{"formula": "CoTe5", "sg": "Cmmm", "xc": "DFT-PBEsol", "remark": "doubtful", "density of states within about 0.2 eV of the Fermi energy [states/eV per atom]": 0.525}
{"formula": "NbVBr6", "sg": "Fm-3m", "case": "at 2 GPa", "xc": "TM", "density of states within about 0.2 eV of the Fermi energy [states/eV per atom]": 0.568, "spin polarisation near the Fermi level [%]": -70.31, "highest spin magnetic moment among all atomic sites [μ_B]": 2.412}
{"formula": "In₇Te", "sg": "Fm-3m", "case": "+0.8% uniaxial deformation along [111]", "xc": "HSE12s+SOC", "remark": "doubtful", "density of states within about 0.2 eV of the Fermi energy [states/eV per atom]": 0.406}
{"formula": "Ti₅Mg₃", "sg": "Cmmm", "xc": "DFT-HSE06", "density of states within about 0.2 eV of the Fermi energy [states/eV per atom]": 0.922}
{"formula": "CoCuIn", "sg": "I4mm", "xc": "DFT-PBEsol", "density of states within about 0.2 eV of the Fermi energy [states/eV per atom]": 0.688, "mean magnitude of the group velocity on the Fermi surface [10⁵ m/s]": 2.910, "Hill shear modulus [GPa]": 47.91, "aggregate Young's modulus Y (VRH) [GPa]": 129.9, "elastic modulus C11 [GPa]": 179.6, "elastic modulus C12 [GPa]": 134.0}
{"formula": "YPt3Ge", "sg": "P4mm", "xc": "optB88-vdW", "density of states within about 0.2 eV of the Fermi energy [states/eV per atom]": 0.394}
{"formula": "Sc2ZrNiCu2Al3", "sg": "Amm2", "case": "+0.75% biaxial strain in the (100) plane", "xc": "DFT-HSE06", "density of states within about 0.2 eV of the Fermi energy [states/eV per atom]": 0.364, "elastic strain energy [meV atom⁻¹]": 0.360, "average in-plane stress (σ_xx + σ_yy)/2 (tensile > 0) [GPa]": 0.869}
{"formula": "HfZrTiRuN₄", "sg": "P2/m", "case": "biaxially strained by +4.5% in the (001) plane, cell otherwise fixed", "xc": "DFT (LDA)", "density of states within about 0.2 eV of the Fermi energy [states/eV per atom]": 0.822}
{"formula": "Pd₅Ag₄", "sg": "I4/mmm", "xc": "DFT (LDA)", "density of states within about 0.2 eV of the Fermi energy [states/eV per atom]": 0.568}
{"formula": "bcc Ag", "case": "+3.6% uniaxial deformation along [001]", "xc": "DFT (LDA)", "density of states within about 0.2 eV of the Fermi energy [states/eV per atom]": 0.281, "mean magnitude of the group velocity on the Fermi surface [10⁵ m/s]": 13.73, "uniaxial stress (+ tensile, − compressive) [GPa]": -1.291}
{"formula": "VCrB₂", "sg": "Amm2", "case": "(001)-plane biaxial strain: +0.75%", "xc": "revTPSS", "density of states within about 0.2 eV of the Fermi energy [states/eV per atom]": 0.562, "mean magnitude of the group velocity on the Fermi surface [10⁵ m/s]": 3.465}
{"formula": "Zr₃Nb₂C₄", "sg": "C2/m", "xc": "MS-B86bl", "density of states within about 0.2 eV of the Fermi energy [states/eV per atom]": 0.294}
{"formula": "Ta₃C₄", "sg": "Immm", "case": "in the unit cell of Ta₃B₄", "xc": "DFT (LDA)", "remark": "doubtful: a control may not isolate what it is meant to, or may not be quite as described", "density of states within about 0.2 eV of the Fermi energy [states/eV per atom]": 0.383}
{"formula": "MnCo₂Pb", "sg": "Fm-3m", "xc": "WC", "density of states within about 0.2 eV of the Fermi energy [states/eV per atom]": 0.413, "mean magnitude of the group velocity on the Fermi surface [10⁵ m/s]": 4.885, "spin polarisation near the Fermi level [%]": 53.48, "highest spin magnetic moment among all atomic sites [μ_B]": 3.261}
{"formula": "Ni₂W₂Si₃Ge", "sg": "P4mm", "case": "shear strain of +4.5% between the [100] and [001] directions", "xc": "DFT-HSE06", "density of states within about 0.2 eV of the Fermi energy [states/eV per atom]": 0.553, "elastic strain energy [meV atom⁻¹]": 2.333, "shear stress [GPa]": 0.846}
{"formula": "Ni₂Cu₃", "sg": "Immm", "xc": "AM05+SOC", "density of states within about 0.2 eV of the Fermi energy [states/eV per atom]": 0.973, "highest spin magnetic moment among all atomic sites [μ_B]": 0.183, "largest orbital moment magnitude on any atom [μ_B]": 0.017}
{"formula": "A15 Mo₃Ir", "xc": "DFT (LDA)", "density of states within about 0.2 eV of the Fermi energy [states/eV per atom]": 1.224}
{"formula": "CuZn", "sg": "Pmmn", "xc": "HISS", "remark": "doubtful: it relaxed to a cell whose proportions differ from the given one's by over 8%", "density of states within about 0.2 eV of the Fermi energy [states/eV per atom]": 0.192, "mean magnitude of the group velocity on the Fermi surface [10⁵ m/s]": 14.76}
{"formula": "ZrTaN₂", "sg": "Pmma", "case": "in the unit cell of TaNbN₂", "xc": "HSEsol+SOC", "density of states within about 0.2 eV of the Fermi energy [states/eV per atom]": 0.259}
{"formula": "L12 Fe₃Ga", "case": "-1.5% uniaxial deformation along [111]", "xc": "DFT-PBEsol", "density of states within about 0.2 eV of the Fermi energy [states/eV per atom]": 0.567, "mean magnitude of the group velocity on the Fermi surface [10⁵ m/s]": 2.656, "spin polarisation near the Fermi level [%]": -1.04, "highest spin magnetic moment among all atomic sites [μ_B]": 2.292, "elastic strain energy [meV atom⁻¹]": 2.909, "uniaxial stress (+ tensile, − compressive) [GPa]": -5.023, "expt.": "unstrained Fe3Ga (Fm-3m): ordered moment = 2.5 μB (for Fe)"}
{"formula": "Zr₂WAu", "sg": "P4/mmm", "xc": "vdW-DF3-opt2", "density of states within about 0.2 eV of the Fermi energy [states/eV per atom]": 0.773, "mean magnitude of the group velocity on the Fermi surface [10⁵ m/s]": 4.177}
{"formula": "PbSiGe₂", "sg": "Pmm2", "case": "in the unit cell of SnSiGe₂", "xc": "SCAN", "density of states within about 0.2 eV of the Fermi energy [states/eV per atom]": 0.054}
{"formula": "LiHfPd₂", "sg": "Fm-3m", "xc": "DFT (LDA)", "density of states within about 0.2 eV of the Fermi energy [states/eV per atom]": 0.594, "mean magnitude of the group velocity on the Fermi surface [10⁵ m/s]": 5.957, "elastic modulus C11 [GPa]": 139.9, "elastic modulus C12 [GPa]": 144.8, "elastic modulus C44 [GPa]": 36.21}
{"formula": "ScAuAl", "sg": "P-62m", "case": "in the unit cell of ScAuIn", "xc": "DFT-HSE06", "density of states within about 0.2 eV of the Fermi energy [states/eV per atom]": 0.202}